Computed values

At the SCAN level, tetragonal LaC2 [I4/mmm] shows a lattice constant a of 3.947 Å and a unit cell dimension c of 6.562 Å. Experimentally, it has a = 3.93, c = 6.57 Å (CaC2 type).

According to PBE0, chalcanthite (CuSO₄·5H₂O) has a lattice constant a of 5.958 Å, a b lattice parameter of 6.053 Å, a unit cell dimension c of 11.049 Å, an α of 77.72 °, an angle between the a and c axes of 82.23 ° and a γ of 73.15 °. When it is measured, a = 5.968, b = 6.096, c = 10.637 Å (single crystal, 100 K, single-crystal X-ray diffraction, on the paper's own axes).

According to r2SCAN+D4, sulvanite copper niobium selenide has a lattice constant a of 5.623 Å. Measurements on it find a = 5.654 Å (powder).

According to LAK, β-MgMoO4 [C2/m] has a lattice constant a of 10.298 Å, a b lattice parameter of 9.285 Å, a unit cell dimension c of 7.031 Å and an angle between the a and c axes of 106.99 °.

At the vdW-DF-cx level, rock-salt europium monoxide shows a lattice constant a of 4.985 Å. As measured, it has a = 5.14 Å (fcc).

At the r2SCAN level, C15 LaPt₂ shows a lattice constant a of 7.837 Å. In experiments on LaPt2 (Fd-3m), a = 7.755 Å (diffraction).

According to BEEF-vdW, NdN [Fm-3m] has a lattice constant a of 5.178 Å. Measurements on NdN (Fm-3m) find a = 5.132 Å (B1).

According to AM05, Ca₄Al₆WO₁₆ [I4̄3m, no. 217] has a lattice constant a of 9.393 Å. Measurements on it find a = 9.29 Å (diffraction).

At the MS2 level, Cd₃As₂ (cadmium arsenide) [I4₁/acd, no. 142] shows a lattice constant a of 12.606 Å and a unit cell dimension c of 25.395 Å. Experiment gives Cd3As2 (I41/acd) a = 12.67, c = 25.48 Å (α, body-centered tetragonal, single crystal, X-ray Weissenberg photographs).

At the revPBE+D3 level, cubic trivanadium silicide shows a lattice constant a of 4.597 Å. In the lab, it shows a = 4.722 Å (A15, with 0.25% Fe, Mn).

According to HSE06, Pb₂MnO₄ [P4̄2₁c, no. 114] has a lattice constant a of 12.932 Å and a unit cell dimension c of 5.116 Å. Measurements on it find a = 12.773, c = 5.142 Å (diffraction).

According to r2SCAN, α-phosphorus sesquisulfide [Pnma, no. 62] has a lattice constant a of 10.720 Å and a unit cell dimension c of 14.385 Å. As measured, it has a = 10.456, b = 9.548, c = 13.625 Å (diffraction, on the paper's own axes).

At the revTPSS level, Ti2AlC MAX phase [P63/mmc] shows a lattice constant a of 3.048 Å and a unit cell dimension c of 13.659 Å. As measured, it has a = 3.04, c = 13.6 Å (powder, XRD).

At the HSE06+D3 level, β-Ga2O3 [C2/m] shows a lattice constant a of 12.171 Å, a b lattice parameter of 3.024 Å, a unit cell dimension c of 5.779 Å and an angle between the a and c axes of 103.82 °. In experiments on it, a = 12.219, b = 3.04, c = 5.805 Å (monoclinic beta, ceramic, powder XRD, on the paper's own axes).

At the rev-vdW-DF2 level, LaCuOS (lanthanum copper oxysulfide) [P4/nmm, no. 129] shows a lattice constant a of 3.975 Å and a unit cell dimension c of 8.450 Å. Measurements on it find a = 3.993, c = 8.553 Å (ZrCuSiAs type).

At the LAK level, hcp Tc [P63/mmc] shows a lattice constant a of 2.767 Å and a unit cell dimension c of 4.440 Å. In the lab, it shows a = 2.74, c = 4.4 Å (cph).

At the RPBE level, Ba₂B₁₀O₁₇ [P1̄, no. 2] (remark: it relaxed far from the starting structure) shows a lattice constant a of 6.882 Å, a b lattice parameter of 10.413 Å, a unit cell dimension c of 10.442 Å, an α of 74.58 °, an angle between the a and c axes of 82.36 ° and a γ of 71.48 °.

At the rVV10 level, Ba2YCu3O7 [Pmmm] shows a lattice constant a of 3.841 Å, a b lattice parameter of 3.948 Å and a unit cell dimension c of 11.782 Å. Experiment gives it a = 3.813, b = 3.88, c = 11.633 Å (diffraction, on the paper's own axes).

At the optB88-vdW level, scacchite (manganese(II) chloride) [R3̄m, no. 166] shows a lattice constant a of 3.669 Å and a unit cell dimension c of 17.443 Å. When it is measured, a = 3.706, c = 17.569 Å (CdCl2 type (C19), 298 K, X-ray powder diffraction).

According to MS2, YAu₃ [Pmmn, no. 59] has a lattice constant a of 4.973 Å, a b lattice parameter of 6.072 Å and a unit cell dimension c of 5.096 Å.

According to r2SCAN+D3, ZnTa₂O₆ (zinc tantalate) [P4₂/mnm, no. 136] has a lattice constant a of 4.726 Å and a unit cell dimension c of 9.174 Å.

According to PBE, ThSi2-type BaGe2 [I41/amd] has a lattice constant a of 4.812 Å and a unit cell dimension c of 14.876 Å. Measurements on it find a = 4.769, c = 14.737 Å (diffraction).

At the LDA level, α-molybdenum trioxide shows a lattice constant a of 13.693 Å, a b lattice parameter of 3.667 Å and a unit cell dimension c of 3.819 Å. Experiment gives it a = 13.855, b = 3.696, c = 3.963 Å (diffraction, on the paper's own axes).

According to HSE06+D3, skutterudite CeRu₄P₁₂ has a lattice constant a of 7.927 Å. Experiment gives CeRu4P12 (Im-3) a = 8.038 Å (filled skutterudite).

According to r2SCAN+rVV10, CdSb [Pbca] has a lattice constant a of 6.495 Å, a b lattice parameter of 8.283 Å and a unit cell dimension c of 8.573 Å. When it is measured, a = 6.47 Å (300 K, on the paper's own axes).

According to SCAN, Na₆Si₃OS₈ [P2₁/c, no. 14] has a lattice constant a of 6.757 Å, a b lattice parameter of 14.253 Å, a unit cell dimension c of 17.397 Å and an angle between the a and c axes of 112.31 °.

According to HSEsol, WOCl4 [I4] has a lattice constant a of 8.928 Å and a unit cell dimension c of 3.902 Å. When it is measured, a = 8.48, c = 3.995 Å (diffraction).

According to SCAN, magnesite (magnesium carbonate) has a lattice constant a of 4.619 Å and a unit cell dimension c of 14.867 Å. Experimentally, it has a = 4.633, c = 15.016 Å (magnesite, synthetic).

At the rVV10 level, cotunnite-type strontium hydride [Pnma, no. 62] shows a lattice constant a of 6.340 Å, a b lattice parameter of 3.837 Å and a unit cell dimension c of 7.305 Å. When it is measured, a = 6.361, b = 3.857, c = 7.303 Å (293 K, diffraction, on the paper's own axes).

At the BEEF-vdW level, hexagonal hafnium diboride shows a lattice constant a of 3.144 Å and a unit cell dimension c of 3.491 Å. In the lab, HfB2 (P6/mmm) shows a = 3.14, c = 3.47 Å (C32).

According to r2SCAN, Rb₅Li₆B₁₁O₂₂ [C2, no. 5] has a lattice constant a of 11.636 Å, a b lattice parameter of 7.111 Å, a unit cell dimension c of 13.756 Å and an angle between the a and c axes of 106.98 °.

According to PBE+U, alpha-ferric oxide has a lattice constant a of 5.096 Å and a unit cell dimension c of 13.940 Å. In experiments on it, a = 5.034, c = 13.744 Å (powder XRD).